Computed values

r²SCAN run on triclinic Bi8IrO15 (P1, No. 1) finished: modulus of rigidity (G) = 24 GPa, Young's modulus E = 61 GPa
r²SCAN run on triclinic Ta2Ru3 (P-1, No. 2) finished: modulus of rigidity (G) = 101 GPa, Young's modulus E = 270 GPa
r²SCAN run on cubic PbTiO3 (Pm-3m) finished: modulus of rigidity (G) = 103 GPa, Young's modulus E = 263 GPa [observed: PbTiO3 (P4mm): Young's modulus = 81 GPa (298 K)]
r²SCAN run on CsTi2BiTe (I4mm) finished: modulus of rigidity (G) = 15 GPa, Young's modulus E = 39 GPa
r²SCAN run on tetragonal Ag2ZnSiS4 (I-4, No. 82) finished: modulus of rigidity (G) = 19 GPa, Young's modulus E = 52 GPa
r2SCAN+U run on tetragonal Cr2TiO6 (P42/mnm, No. 136) finished: modulus of rigidity (G) = 109 GPa, Young's modulus E = 283 GPa
r²SCAN run on rhombohedral BeMnS2 (R3m, No. 160) finished: modulus of rigidity (G) = 34 GPa, Young's modulus E = 88 GPa
r²SCAN run on tetragonal tetrairon nitride (P-4m2, No. 115) finished: modulus of rigidity (G) = 45 GPa, Young's modulus E = 124 GPa [observed: Fe4N (γ', Pm-3m): Young's modulus = 159 GPa]
r2SCAN+U run on V2O3 (Ibca) finished: modulus of rigidity (G) = 87 GPa, Young's modulus E = 230 GPa [observed: V2O3 (α-Al2O3 type (trigonal), R-3c): shear modulus = 80.18 GPa (single crystal, 273 K, Hill average, ultrasonic pulse)]
r²SCAN run on hexagonal SrVO3 (P63/mmc, No. 194) finished: modulus of rigidity (G) = 89 GPa, Young's modulus E = 228 GPa [observed: SrVO3 (Pm-3m): shear modulus = 90 GPa, Young's modulus = 224 GPa]
r²SCAN run on Mn3Co4Al (Im-3m) finished: modulus of rigidity (G) = 124 GPa, Young's modulus E = 309 GPa
r²SCAN run on MgSe (I-43d) finished: modulus of rigidity (G) = 20 GPa, Young's modulus E = 52 GPa
r²SCAN run on cubic TiTaMn4 (F-43m, No. 216) finished: modulus of rigidity (G) = 95 GPa, Young's modulus E = 229 GPa
r2SCAN+U run on triclinic Sr3Cu2Tc3O10 (P-1, No. 2) finished: modulus of rigidity (G) = 68 GPa, Young's modulus E = 179 GPa
r²SCAN run on monoclinic K4GeO3(NH2)2 (P21/c, No. 14) finished: modulus of rigidity (G) = 12 GPa, Young's modulus E = 32 GPa
r²SCAN run on Ca3Ti2VN6 (P-3m1) finished: modulus of rigidity (G) = 140 GPa, Young's modulus E = 338 GPa
r²SCAN run on K2CoO3 (Cmce) finished: modulus of rigidity (G) = 20 GPa, Young's modulus E = 51 GPa
r²SCAN run on orthorhombic Zr2MoReN4 (Pmn21, No. 31) finished: modulus of rigidity (G) = 168 GPa, Young's modulus E = 423 GPa
r2SCAN+rVV10 run on triclinic HgGaTeI3 (P1, No. 1) finished: modulus of rigidity (G) = 6 GPa, Young's modulus E = 14 GPa
r²SCAN run on cubic Fe2Ru3IrSn2 (Pn-3m, No. 224) finished: modulus of rigidity (G) = 102 GPa, Young's modulus E = 266 GPa
r²SCAN run on MnCo3Ni4Ge4 (Pnnm) finished: modulus of rigidity (G) = 48 GPa, Young's modulus E = 130 GPa
r²SCAN run on GeV2S4 (Fd-3m) finished: modulus of rigidity (G) = 39 GPa, Young's modulus E = 102 GPa
GGA-PBEsol run on rhombohedral Zr6MnRu3Ga2O2 (R-3m, No. 166) finished: modulus of rigidity (G) = 93 GPa, Young's modulus E = 240 GPa
r²SCAN run on NbMn2 Laves phase finished: modulus of rigidity (G) = 100 GPa, Young's modulus E = 232 GPa